[DFT (PBEsol)] Si11Sn (Cm): lattice parameter a = 20.30 Å, b = 3.905 Å, lattice parameter c = 6.769 Å, D_calc = 2.806 g/cc, nearest-neighbor distance averaged over all atoms = 2.363 Å, angle β between the conventional lattice vectors a and c = 109.4 deg
[DFT (PBEsol)] ZrGeSi2O8 (C2): lattice parameter a = 7.427 Å, b = 7.396 Å, lattice parameter c = 7.379 Å, D_calc = 2.852 g/cc, nearest-neighbor distance averaged over all atoms = 1.673 Å, angle β between the conventional lattice vectors a and c = 91.05 deg
[DFT (PBEsol)] Al2Bi3O9Ti (P4/mmm), at p = 12 GPa: lattice parameter a = 3.757 Å, lattice parameter c = 11.22 Å, D_calc = 9.149 g/cc, nearest-neighbor distance averaged over all atoms = 2.005 Å, shortest Al–X distance (X in the first shell) = 1.829 Å, largest Al–ligand distance in the first coordination shell = 1.879 Å
[DFT-LDA] Co5Fe2 (I4/mmm), (001)-plane biaxial strain: -1.5% (remark: doubtful): lattice parameter a = 2.355 Å, lattice parameter c = 24.17 Å, D_calc = 10.07 g/cc, nearest-neighbor distance averaged over all atoms = 2.355 Å, shortest Fe–X distance (X in the first shell) = 2.355 Å, largest Fe–ligand distance in the first coordination shell = 2.397 Å
[DFT (PBE)] Tm2Fe2CoPb5 (Ibam): lattice parameter a = 10.33 Å, b = 13.51 Å, lattice parameter c = 6.532 Å
[DFT (PBEsol)] ordered Co2Si0.25Ge0.75 (Imm2): lattice parameter a = 3.923 Å, b = 9.812 Å, lattice parameter c = 6.795 Å, D_calc = 9.108 g/cc, nearest-neighbor distance averaged over all atoms = 2.316 Å, shortest Ge–X distance (X in the first shell) = 2.265 Å
[DFT (PBE)] ordered Ga0.25Al0.75N (P3m1): lattice parameter a = 3.150 Å, lattice parameter c = 10.16 Å, D_calc = 3.931 g/cc, nearest-neighbor distance averaged over all atoms = 1.914 Å
[DFT (PBEsol)] KScSn2O6 (P4/mmm): lattice parameter a = 3.976 Å, lattice parameter c = 8.030 Å, D_calc = 5.460 g/cc, nearest-neighbor distance averaged over all atoms = 2.148 Å, shortest O–X distance (X in the first shell) = 1.995 Å, largest O–ligand distance in the first coordination shell = 2.023 Å
[DFT-LDA] ScInN2 (R-3m): lattice parameter a = 3.227 Å, lattice parameter c = 15.43 Å, D_calc = 6.724 g/cc, nearest-neighbor distance averaged over all atoms = 2.246 Å, closest interatomic contact involving indium = 2.302 Å
[DFT (PBEsol)] Li2NbO6Os (R-3): lattice parameter a = 5.135 Å, lattice parameter c = 13.61 Å, D_calc = 6.299 g/cc, nearest-neighbor distance averaged over all atoms = 1.957 Å
[DFT (PBEsol)] La5N4Sb (C2/m), (010)-plane biaxial strain: -1%: lattice parameter a = 12.18 Å, b = 3.710 Å, lattice parameter c = 10.77 Å, D_calc = 6.681 g/cc, nearest-neighbor distance averaged over all atoms = 2.538 Å, shortest N–X distance (X in the first shell) = 2.389 Å
[DFT (PBEsol)] LiNbO3 (Cc), at p = 12 GPa: lattice parameter a = 8.623 Å, b = 4.978 Å, lattice parameter c = 5.336 Å, D_calc = 5.089 g/cc, nearest-neighbor distance averaged over all atoms = 1.886 Å; vs expt.: LiNbO3 (trigonal, R3c) at ambient pressure: density = 4.644 g/cm³ (293 K)
[PBE+U] CrO3Tl (Pnma): lattice parameter a = 5.519 Å, b = 7.820 Å, lattice parameter c = 5.401 Å; vs expt.: a = 5.395, b = 7.64, c = 5.292 Å (1.5 K, neutron powder diffraction, on the paper's own axes)
[DFT (PBE)] ordered Hf0.5Ti0.5Ge (Pmma), (001)-plane biaxial strain: +0.75%: lattice parameter a = 7.673 Å, b = 3.863 Å, lattice parameter c = 4.791 Å, D_calc = 8.691 g/cc, nearest-neighbor distance averaged over all atoms = 2.722 Å, shortest Hf–X distance (X in the first shell) = 2.722 Å
[PBE+U] F6NaPdV (P31c): lattice parameter a = 5.522 Å, lattice parameter c = 9.086 Å
[DFT (PBEsol)] Fe7CoPdNi5 (P4mm): lattice parameter a = 2.514 Å, lattice parameter c = 24.66 Å, D_calc = 9.052 g/cc, nearest-neighbor distance averaged over all atoms = 2.477 Å, shortest Co–X distance (X in the first shell) = 2.458 Å, largest Co–ligand distance in the first coordination shell = 2.514 Å
[DFT (PBE)] CaHfP4Pd4 (C2/m): lattice parameter a = 10.90 Å, b = 4.011 Å, lattice parameter c = 8.309 Å, D_calc = 7.551 g/cc, nearest-neighbor distance averaged over all atoms = 2.411 Å, angle β between the conventional lattice vectors a and c = 111.6 deg
[DFT (PBE)] alpha-N4Si3, at p = 1.5 GPa: lattice parameter a = 7.796 Å, lattice parameter c = 5.651 Å, D_calc = 3.133 g/cc, nearest-neighbor distance averaged over all atoms = 1.737 Å, closest interatomic contact involving silicon = 1.731 Å; vs expt.: N4Si3 (α, P31c) at ambient pressure: a = 7.818, c = 5.591 Å (single crystal, X-ray diffraction), density = 3.19 g/cm³ (powder, X-ray density, X-ray diffraction)
[DFT (r2SCAN)] AlHf2N3Ti2 (P63/mmc), (0001)-plane biaxial strain: +2%: lattice parameter a = 3.163 Å, lattice parameter c = 23.66 Å, D_calc = 8.453 g/cc, nearest-neighbor distance averaged over all atoms = 2.268 Å, shortest Hf–X distance (X in the first shell) = 2.208 Å, largest Hf–ligand distance in the first coordination shell = 2.276 Å
[PBE+U] Fe4Gd3O12Y (Pm): lattice parameter a = 5.375 Å, b = 7.745 Å, lattice parameter c = 5.658 Å, angle β between the conventional lattice vectors a and c = 90.00 deg
[DFT (PBEsol)] ordered Sn0.1875Ge0.5625Si0.25 (P3m1): lattice parameter a = 4.077 Å, lattice parameter c = 26.78 Å, D_calc = 4.832 g/cc, nearest-neighbor distance averaged over all atoms = 2.460 Å
[DFT (PBEsol)] AlGa2InO6 (P-3m1), (0001)-plane biaxial strain: +0.5%: lattice parameter a = 3.227 Å, lattice parameter c = 11.92 Å, D_calc = 5.824 g/cc, nearest-neighbor distance averaged over all atoms = 1.964 Å, shortest Ga–X distance (X in the first shell) = 1.863 Å, largest Ga–ligand distance in the first coordination shell = 1.991 Å
[DFT (PBE)] CoNi4Si10 (I4/mmm), +1% biaxial strain in the (001) plane: lattice parameter a = 3.874 Å, lattice parameter c = 26.66 Å, D_calc = 4.770 g/cc, nearest-neighbor distance averaged over all atoms = 2.339 Å, shortest Si–X distance (X in the first shell) = 2.334 Å, largest Si–ligand distance in the first coordination shell = 2.739 Å
[DFT (PBE)] Pb3SeTe2 (P-3m1), at p = 2 GPa: lattice parameter a = 4.491 Å, lattice parameter c = 10.99 Å, D_calc = 8.266 g/cc, nearest-neighbor distance averaged over all atoms = 3.153 Å, shortest Pb–X distance (X in the first shell) = 3.087 Å, largest Pb–ligand distance in the first coordination shell = 3.222 Å